Computed values

Sc2Se3 (P21/m), (010) surface, 7.6 Å film / HSE06 / mean distance to the closest neighbouring atom: 2.540 Å / extent of the slab's atomic coordinates along the surface normal: 6.703 Å / minimum interatomic distance: 2.468 Å
PtAgCuAl3 (Pmm2, #25), manganese replacing copper (MnCu), substituted fraction x = 1/4 / PBEsol / mean density of states in a window of roughly ±0.4 eV centred on EF: 0.450 states/eV per atom / spin polarisation in the vicinity of the Fermi level: -11.77 % / total magnetization of the cell: 2.328 μB / max. atomic spin moment ms: 2.527 μB
Y4Ru2Ag(0001) slab (R-3m, #166), 7.7 Å thick film / optB88-vdW (remark: doubtful: it includes the strain energy of another functional's geometry) / surface formation energy: 1.12 J/m^2
SrIrBN (P4/nmm, #129), oxygen replacing nitrogen (ON), substituted fraction x = 1/8 / HSE06 / substitutional energy: -4.21 eV
Nb2CuC MAX phase / r2SCAN / lattice parameter along the a axis: 3.132 Å / lattice parameter c: 13.15 Å [measured: a = 3.153, c = 13.587 Å (powder, X-ray diffraction)]
Ir2Rh, (001) surface slab, about 11 Å thick, with silver in place of the outermost rhodium / r2SCAN / workfunction: 5.12 eV
ilmenite-type ZnSiO3 (R-3), Cd substituting for Zn, 1 in 8 / r2SCAN+D3(BJ)-ATM / substitutional energy: 1.20 eV
LaUAs2(110) slab (P4/mmm, #123), 5.9 Å thick film / PBEsol / workfunction: 3.40 eV
ordered Hf0.6Zr0.4S1.6Te0.4 (P-3m1, #164), chlorine replacing sulfur (ClS) (site 1 of 4), substituted fraction x = 1/32 / HSE06+D3(BJ) / substitutional energy: 0.19 eV
HfTi5C3N3 (P4mm), neutral C vacancy (site 3 of 3), 48-atom cell / r2SCAN / mean density of states in a window of roughly ±0.4 eV centred on EF: 0.324 states/eV per atom
Y6Rh5Ga (C2/m) / PBEsol / mean density of states in a window of roughly ±0.4 eV centred on EF: 0.546 states/eV per atom
Rh2Ga5(001) slab (C2/c, #15), 10.7 Å thick film / HISS / workfunction: 4.21 eV
Zr8In2C3N3 (P-3m1, #164), neutral vacant carbon site (VC) (site 1 of 2), 48-atom host supercell, chemical potentials taken from the elemental phases / SevenNet-l3i5 (machine-learned potential) / defect formation enthalpy ΔHf: 1.16 eV
CuZn2Al(100) slab (I4/mmm, #139), 5.6 Å thick film / r2SCAN+D4 / surface formation energy: 1.38 J/m^2
Au3InSb2(001) slab (I4/mmm, #139), 8.6 Å thick film / PBEsol / mean density of states in a window of roughly ±0.2 eV centred on EF: 0.380 states/eV per atom
Cr2Hf2C3 (C2/m), (001) surface, 4.8 Å film / PBEsol / mean distance to the closest neighbouring atom: 1.995 Å / extent of the slab's atomic coordinates along the surface normal: 2.989 Å / minimum interatomic distance: 1.847 Å
Fe4Rh5Cu(101) slab (P4/mmm, #123), 8.8 Å thick film / r2SCAN / surface formation energy: 2.48 J/m^2
LaYAgAl (P4mm), (110) surface, 7.6 Å film / v2-sregTM / mean density of states in a window of roughly ±0.2 eV centred on EF: 1.020 states/eV per atom
La4NP2Bi (Cmcm, #63), neutral vacant lanthanum site (VLa) (next to 2 N), 32-atom host supercell, chemical potentials taken from the elemental phases / r2SCAN+SOC (remark: doubtful: it includes the strain energy of another functional's geometry) / defect formation enthalpy ΔHf: 6.02 eV
Y2Hf2N3(001) slab (C2/m, #12), 10.9 Å thick film / HSE06 / mean density of states in a window of roughly ±0.2 eV centred on EF: 0.352 states/eV per atom
AlPt5P (P4/mmm, #123) / PBEsol / mean density of states in a window of roughly ±0.4 eV centred on EF: 0.202 states/eV per atom
SiSSe (P21/c, #14), free-standing 2D crystal, thickness of 3 layers / HSE06+D3 / mean distance to the closest neighbouring atom: 2.174 Å
Mg2Rh (P-62m, #189), indium replacing magnesium (InMg) (12-fold site), substituted fraction x = 1/18 / HSE06 / mean density of states in a window of roughly ±0.4 eV centred on EF: 0.265 states/eV per atom
CaRh2GaGe (I4mm, #107), neutral rhodium on the germanium site (RhGe), simulation box of 25 atoms / HSE06 / mean density of states in a window of roughly ±0.4 eV centred on EF: 0.333 states/eV per atom